How well do first-principles methods describe B2 TbCd?

### Volume
| source | value | notes |
|---|---|---|
| r²SCAN | 26.11 Å³/atom | calculated |
| lab | 26.03 Å³/atom | diffraction |